Simulation summary

When monoclinic Sn₃WS₇Te (Pm) is calculated with rev-vdW-DF2, the volume is 23.5 Å³/atom.
When tetragonal Ga₅NiEr (P4/mmm) is calculated with SevenNet-0 (machine-learned potential), the volume is 17.5 Å³/atom.
We ran rVV10 on triclinic C₁₈H₁₂N₆NiS₄ (P1̄) (external pressure of 3 GPa) (remark: doubtful: the cell isn't fully relaxed) and found that its volume is 10.9 Å³/atom. In experiments on C18H12N6NiS4 (P-1) at ambient pressure, the volume is 12.44 Å³/atom (100 K, diffraction).
We ran MACE-MPA-0 (machine-learned potential) on cubic CoMn (Pm3̄m) (uniaxial strain ∥ [001]: +1.5%) and found that its volume is 11.9 Å³/atom.
When Rh3Ni3Ru2Al8 (P4/mmm) (-0.5% biaxial strain in the (001) plane) is calculated with r²SCAN, the volume is 12.6 Å³/atom.
When hexagonal CHBr₃ (P6₃) (external pressure of 3 GPa) is calculated with rVV10, the volume is 20.0 Å³/atom.
When monoclinic Ag₅Lu (C2/m) is calculated with HISS+SOC, the volume is 19.2 Å³/atom.
When monoclinic carbon (C) (C2/m) (uniaxial strain ∥ [100]: +0.5%) is calculated with GGA-PBEsol, the volume is 6.1 Å³/atom. In the lab, unstrained C (Fd-3m) shows a volume of 5.67 Å³/atom (diffraction).
We ran HSE on monoclinic SnPb₅S₅Se (Pm) (uniaxial strain ∥ [100]: -1%) and found that its volume is 26.8 Å³/atom.
We ran HSE on CaSF (C2/m) and found that its volume is 19.0 Å³/atom.
We ran HSE06+D3 on triclinic As₂SO₂ (P1) (P1 atomic arrangement with 44% mixed pairs) and found that its volume is 20.8 Å³/atom.
We ran GGA-PBEsol on monoclinic ordered Au₂Sn₀.₅Ge₀.₅Sb (P2/m) and found that its volume is 21.6 Å³/atom.